Compound; Space group; Case; Theory; Remark; Result; lab value
Ga2GeTe; I-42d; -; HSE06+D3; -; net moment 0.0 μB per atom; -
Mn3Co3Ga2; Pmmm; -; r2SCAN, from the Fermi surface; -; mean plasma frequency 3.95 eV; -
SrCu2O2; I41/amd; -; derived from HSE06, and from the study of self-trapping (r2SCAN+rVV10, with the carrier's self-interaction removed), with any spin-orbit correction; -; calculated band gap, with any spin-orbit shift, less the depth of the self-trapped hole's level 2.66 eV; -
As2Se2S; C2/m; -; r2SCAN+rVV10; -; volume 24 Å³ per atom; -
tetragonal double perovskite Sr2CaWO6; -; -; DFT-HSE06; -; calculated band gap 4.6 eV; Sr2CaWO6 (P21/c): band gap 3.6 eV (powder, diffuse reflectance)
RbHgSbSe3; P21/c; -; r2SCAN+rVV10; -; energy of formation -0.6 eV per atom; -
Ca15Cu16MgO32; I4/mmm; -; r2SCAN+U; -; "density 4.83 g/cm³; energy above competing phases 35 meV/atom"; -
Ba2Co3O8; R-3m; -; DFT-r2SCAN; with most of the surface rearranged; "elongation of the equilibrium shape 1.39; flatness of the equilibrium shape 1; mean surface energy of the equilibrium shape 0.442 J/m²; formation energy of a 5 nm particle -1.605 eV per atom"; -
Ba3Al2Si3; Cmcm; -; DFT-r2SCAN; -; net moment 0.0 μB per atom; -
Y2Ge3O9; P63/m; -; DFT-r2SCAN; -; static permittivity 9; -
Zn3WN4; Pmn21; -; the study of doping limits (r2SCAN, against HSE06's band edges); -; "n-type doping limit below the conduction-band bottom 0.49 eV; p-type doping limit above the valence-band top 0.93 eV"; -
hexagonal close-packed osmium(0001) surface; -; -; DFT-r2SCAN; -; surface energy 3.2 J/m²; -
ErFe3Ge2; P6/mmm; -; DFT-r2SCAN; -; volume 15 Å³ per atom; -
MnNiAs; F-43m; -; DFT-r2SCAN; -; volume 15 Å³ per atom; -
Zn16Se15Br; Cm; (041) surface; DFT-r2SCAN; -; surface energy 0.3 J/m²; -
Ca2Ga2Se2S3; P1; -; DFT-HSE06; -; "calculated least direct gap 2.96 eV; density 3.46 g/cm³; energy above competing phases 143 meV/atom"; -
La24Ga7VO48; Cm; -; r2SCANh; the magnetic order is undecided; net moment 0.0 μB per atom; -
Nb4VZnSb2; I4/mcm; -; DFT-r2SCAN; -; net moment 0.0 μB per atom; -
W5Pt3(111) surface; Cmmm; -; DFT-r2SCAN; -; work function 4.5 eV; -
Ca4Zr4Ge7RuO28; P1; -; DFT-HSE06; -; calculated band gap 2.9 eV; -
rock-salt lead polonide; -; -; r2SCAN+rVV10; -; "density 9.51 g/cm³; energy above competing phases -144 meV/atom; cohesive energy 3.10 eV/atom"; density 9.6 g/cm³ (halite)
Ca16NiSi7O32; P1; -; DFT-r2SCAN; -; volume 12 Å³ per atom; -
Na3Sr9Rh2; P-3m1; -; DFT-r2SCAN; -; "density 2.78 g/cm³; energy above competing phases 5 meV/atom; cohesive energy 2.28 eV/atom; states at Fermi level 0.63 per eV per atom"; -
Ca2CoMoO6; C2/m; -; r2SCAN+U; -; energy of formation -2.5 eV per atom; -
Ti2NbSi; Cmcm; neutral Ti vacancy; DFT-PBEsol; -; change of the net moment by a vacancy 0.00 μB; -
Li3La2(BO3)3(100) surface; P21/c; -; DFT-r2SCAN; -; ionization potential 5.1 eV; -
Sr3Ga3N5; C2/c; -; DFT-HSE06; -; calculated least direct gap 2.45 eV; -
Cu2ZnSnSe2S2; Fmm2; -; r2SCAN+rVV10; -; volume 21 Å³ per atom; -
ZrSe3 (zirconium triselenide); P21/m; -; r2SCAN+rVV10; -; "density 5.66 g/cm³; energy above competing phases -62 meV/atom; cohesive energy 4.76 eV/atom"; -
Sr3Al2O6; I4/mmm; gap: HSE06, wavelength: 589, thickness: 500; r2SCAN with independent particles and HSE06's gap, where absorption reaches 1 per μm; by direct transitions alone, 0.98 eV above the indirect gap; photon energy at which absorption reaches 1 per μm 4.63 eV; -
Ba4TiN4; P-1; -; DFT-HSE06; -; calculated least direct gap 1.76 eV; -
Tl2TeO2F4; C2/m; -; HSE06+D3; -; calculated band gap 4.7 eV; -